When rhombohedral SrAsH in R3m is calculated with B1WC, the computed smallest direct gap is 2.425 eV and the median energy of the optical transitions is 5.370 eV.
In experiments on HfS3 (monoclinic ZrSe3-type, P21/m), the smallest direct gap is 2.3 eV (nanostructure, UV-vis-NIR absorption). We ran N12 on HfS3 in P21/m (-0.5% uniaxial strain along [010]) and found that its computed smallest direct gap is 1.171 eV.
When Ge4SiC3 in Pmm2 is calculated with r²SCANh, the computed smallest direct gap is 1.267 eV.
We ran LC-ωPBE on triclinic CdGa2S2Se2 in P1 (same cell size and shape as MnGa2S2Se2) and found that its computed smallest direct gap is 7.826 eV, its shear modulus (Hill average) is 25.93 GPa, its Young's modulus (Hill average) is 66.48 GPa, its Poisson's ratio (Hill average) is 0.282, its longitudinal speed of sound in a polycrystal is 4.183 km/s and its transverse speed of sound in a polycrystal is 2.305 km/s.
We ran HSE06+D3 on monoclinic P2OS2 in C2/m and found that its computed smallest direct gap is 2.159 eV.
When rhombohedral SrGeCl6 in R-3m is calculated with GGA-PBEsol, the computed smallest direct gap is 1.683 eV.
As measured, unstrained AgGaS2 (I-42d) has a band gap of 2.73 eV. When chalcopyrite AgGaS2 in I-42d (+1.6% biaxial strain in the (110) plane, other dimensions held) is calculated with SCAN+rVV10, the computed smallest direct gap is 1.331 eV.
When monoclinic RnF3 in P2_1/c (same cell size and shape as XeF3) is calculated with rVV10, the computed smallest direct gap is 2.364 eV.
When orthorhombic BaYAgSe3 in Cmcm is calculated with GW (G0W0 from r²SCAN), the computed smallest direct gap is 2.631 eV.
When LaGaO3 (orthorhombic perovskite, Pnma) is measured, the band gap is 4.4 eV. When orthorhombic LaGaO3 (lanthanum gallate) in Imma is calculated with HSEsol, the computed smallest direct gap is 5.389 eV.
We ran HSE on CdAl4Sb4Se in R3m (+2.4% uniaxial strain along [11-20]) and found that its computed smallest direct gap is 1.447 eV, its energy relative to the unstrained cell is 3.955 meV/atom and its uniaxial stress, positive in tension is 1.821 GPa.
Experiment gives unstrained Ca2SnO4 (Pbam) a band gap of 5.05 eV. We ran HSEsol on Ca2SnO4 in Pbam (+3% biaxial strain in the (010) plane) and found that its computed smallest direct gap is 4.175 eV.
When tetragonal MgCd2HgS4 in I-42m (uniaxially strained by +0.8% along [100]) is calculated with PBE0-1/3, the computed smallest direct gap is 3.380 eV and the median energy of the optical transitions is 8.226 eV.
When HfSn2Se6 in R-3 (+2% biaxial strain in the (0001) plane) is calculated with r²SCAN+D3(BJ) (remark: doubtful: the gap is so narrow that the bands may be crossed or inverted), the computed smallest direct gap is 0.503 eV.
When tetragonal Na2InBS4 in I-4 is calculated with DD-RSH-CAM, the computed smallest direct gap is 4.248 eV.
We ran HSE12s on Cs2CdAsH in P21/m and found that its computed smallest direct gap is 2.095 eV and its median energy of the optical transitions is 4.244 eV.
We ran HSE06+D3 on rhombohedral Cu2TeI6 in R-3 and found that its computed smallest direct gap is 2.147 eV, its hole mass (harmonic mean over directions) is 0.803 m_e, its shear modulus (Hill average) is 5.20 GPa, its Young's modulus (Hill average) is 12.84 GPa, its elastic constant C11 is 29.29 GPa and its elastic constant C12 is 9.09 GPa.
When Cs2InBiI6 in Fm-3m (-3% biaxial strain in the (111) plane) is calculated with r²SCAN, the computed smallest direct gap is 0.521 eV.
We ran HSE06+D3 on SnPt2S2Se4 in Cm and found that its computed smallest direct gap is 1.699 eV.
When rhombohedral COSe in R3m is calculated with HSE06+D3, the computed smallest direct gap is 5.460 eV.
When rhombohedral KLiNb2S6 in R3 (ε_biax = +3% in the (10-10) plane) is calculated with r²SCAN-L, the computed smallest direct gap is 1.455 eV.
We ran GGA-PBEsol on Li4ZrS4 in I-42m and found that its computed smallest direct gap is 3.217 eV.
When monoclinic BaPbHgO2I2 in Cm is calculated with r²SCAN, the computed smallest direct gap is 2.898 eV.
Measurements on unstrained ZnTe (F-43m) find a band gap of 2.26 eV (298 K). Measurements on unstrained ZnTe (zincblende, F-43m) find a hole mass of 0.68 m_e (300 K). When hexagonal ZnTe (zinc telluride) in P6_422 (ε_biax = -1.2% in the (11-20) plane) is calculated with HSE, the computed smallest direct gap is 1.265 eV, the hole mass (harmonic mean over directions) is 0.212 m_e, the energy relative to the unstrained cell is 2.666 meV/atom and the mean in-plane stress, positive in tension is -1.263 GPa.
We ran B3PW91 on trigonal BAl2P2As in P3m1 and found that its computed smallest direct gap is 2.152 eV.
When orthorhombic CaMgO2 (calcium magnesium oxide) in Pmmn is calculated with HSE, the computed smallest direct gap is 5.916 eV and the hole mass (harmonic mean over directions) is 0.904 m_e.
We ran DD-r²SCANH on C4H9NO2Se in P-1 (-1% uniaxial strain along [010]) and found that its computed smallest direct gap is 6.967 eV.
Experiment gives Ar (fcc, Fm-3m) a band gap of 14.2 eV. We ran HSE06+D3 on bcc argon in Im-3m and found that its computed smallest direct gap is 10.18 eV and its energy relative to the hcp structure is 3.36 meV/atom.
We ran HSE06+D3(BJ) on triclinic C22H12N2O2S in P-1 (1 GPa) and found that its computed smallest direct gap is 1.393 eV.
Experiment gives C5H6IN3O2 (P212121) at ambient pressure an optical gap of 2.53 eV (UV-Vis transmission cutoff). When orthorhombic C5H6IN3O2 in P2_12_12_1 (0.5 GPa) is calculated with rVV10, the computed smallest direct gap is 1.281 eV.
We ran revPBE0 on In3Al2Sb3As2 in Cm and found that its computed smallest direct gap is 1.455 eV.
We ran HISS on Ag4SnSiS6 in Cm (+4.5% shear strain between [100] and [010]) and found that its computed smallest direct gap is 1.655 eV, its energy relative to the unstrained cell is 2.538 meV/atom and its shear stress is 0.791 GPa.